Computed values

At the AFQMC on the volume (with the RPA's size correction) level, Al3BC3 (P63/mmc) shows a bulk modulus by AFQMC of 160 GPa, a volume by AFQMC of 11.46 Å³ per atom and a correction by AFQMC to the volume of 0.9 %. Measurements on Al3BC3 (phase not stated) find a bulk modulus of 123 GPa (ceramic).
At the AFQMC on the volume (with the RPA's size correction) level, Li2AgSb (F-43m) shows a bulk modulus by AFQMC of 59.1 GPa, a volume by AFQMC of 17.67 Å³ per atom and a correction by AFQMC to the volume of -0.9 %. Measurements on it find a volume of 17.83 Å³/atom (diffraction).
At the AFQMC on the volume (with the RPA's size correction) level, Al2GeS (I-42d) shows a bulk modulus by AFQMC of 69.5 GPa, a volume by AFQMC of 21.86 Å³ per atom and a correction by AFQMC to the volume of -0.1 %.
At the AFQMC on the volume (with the RPA's size correction) level, NaCaYCdF8 (I-4m2) shows a bulk modulus by AFQMC of 83.8 GPa, a volume by AFQMC of 13.12 Å³ per atom and a correction by AFQMC to the volume of -0.2 %.
At the AFQMC on the volume (with the RPA's size correction and r²SCAN's curve) level, alpha-AlF3 shows a bulk modulus by AFQMC of 37.2 GPa and a volume by AFQMC of 11.13 Å³ per atom. In the lab, it shows a bulk modulus of 53.06 GPa (powder, 295 K, diamond-anvil X-ray diffraction) and a volume of 10.92 Å³/atom (diffraction).
According to AFQMC on the volume (with the RPA's size correction and r²SCAN's curve), NaYZrS4 (P2/m) has a bulk modulus by AFQMC of 31.7 GPa and a volume by AFQMC of 23.62 Å³ per atom.
At the AFQMC on the volume (with the RPA's size correction) level, Ba2AgO2Cl (R-3m) shows a bulk modulus by AFQMC of 43.3 GPa, a volume by AFQMC of 25.79 Å³ per atom and a correction by AFQMC to the volume of 0.9 %.
At the AFQMC on the volume (with the RPA's size correction) level, Ba2SrTeO6 (C2/m) shows a bulk modulus by AFQMC of 108.7 GPa, a volume by AFQMC of 15.75 Å³ per atom and a correction by AFQMC to the volume of -1.0 %.
According to AFQMC on the volume (with the RPA's size correction), CsMgCl3 (P63/mmc) has a bulk modulus by AFQMC of 19.7 GPa, a volume by AFQMC of 27.17 Å³ per atom and a correction by AFQMC to the volume of -0.8 %.
At the AFQMC on the volume (with the RPA's size correction) level, chalcopyrite MgSiAs2 (I-42d) shows a bulk modulus by AFQMC of 68.2 GPa, a volume by AFQMC of 23.32 Å³ per atom and a correction by AFQMC to the volume of -0.3 %.
According to AFQMC on the volume (with the RPA's size correction), AgAl5S8 (F-43m) has a bulk modulus by AFQMC of 93.8 GPa, a volume by AFQMC of 18.35 Å³ per atom and a correction by AFQMC to the volume of -0.9 %.
According to AFQMC on the volume (with the RPA's size correction and r²SCAN's curve), CaY2Se2S2 (P2/m) has a bulk modulus by AFQMC of 49 GPa and a volume by AFQMC of 26.59 Å³ per atom.
According to AFQMC on the volume (with the RPA's size correction), Cu2GaBS4 (I-4) has a bulk modulus by AFQMC of 109.6 GPa, a volume by AFQMC of 16.27 Å³ per atom and a correction by AFQMC to the volume of 0.1 %.
According to AFQMC on the volume (with the RPA's size correction), Y2SeS2 (Immm) has a bulk modulus by AFQMC of 52.7 GPa, a volume by AFQMC of 27.22 Å³ per atom and a correction by AFQMC to the volume of -1.6 %.
At the AFQMC on the volume (with the RPA's size correction) level, hexagonal Y2O2S (P-3m1) shows a bulk modulus by AFQMC of 129.8 GPa, a volume by AFQMC of 16.26 Å³ per atom and a correction by AFQMC to the volume of -1.1 %.
At the AFQMC on the volume (with the RPA's size correction) level, dolomite-type BaTi(BO3)2 (R-3) shows a bulk modulus by AFQMC of 87.9 GPa, a volume by AFQMC of 11.94 Å³ per atom and a correction by AFQMC to the volume of -0.8 %. In experiments on it, the volume is 11.92 Å³/atom (diffraction).
According to AFQMC on the volume (with the RPA's size correction), Y2O2Te (I4/mmm) has a bulk modulus by AFQMC of 88.3 GPa, a volume by AFQMC of 19.00 Å³ per atom and a correction by AFQMC to the volume of -1.0 %.
According to AFQMC on the volume (with the RPA's size correction and r²SCAN's curve), AlSiCN (P3m1) has a bulk modulus by AFQMC of 212.1 GPa and a volume by AFQMC of 10.46 Å³ per atom.
According to AFQMC on the volume (with the RPA's size correction), TlNbO4 (P2/c) has a bulk modulus by AFQMC of 151.5 GPa, a volume by AFQMC of 12.59 Å³ per atom and a correction by AFQMC to the volume of -1.9 %.
At the AFQMC on the volume (with the RPA's size correction) level, Sc2Ti2O7 (C2/m) shows a bulk modulus by AFQMC of 136.1 GPa, a volume by AFQMC of 13.02 Å³ per atom and a correction by AFQMC to the volume of -0.5 %.
According to AFQMC on the volume (with the RPA's size correction), BeSiP2 (I-42d) has a bulk modulus by AFQMC of 101 GPa, a volume by AFQMC of 16.57 Å³ per atom and a correction by AFQMC to the volume of -0.7 %.
According to AFQMC on the volume (with the RPA's size correction), Ca2H3I (P-3m1) has a bulk modulus by AFQMC of 40.4 GPa, a volume by AFQMC of 16.52 Å³ per atom and a correction by AFQMC to the volume of 0.5 %.
According to AFQMC on the volume (with the RPA's size correction), CaGeN2 (I-42d) has a bulk modulus by AFQMC of 109.7 GPa, a volume by AFQMC of 13.18 Å³ per atom and a correction by AFQMC to the volume of 0.3 %.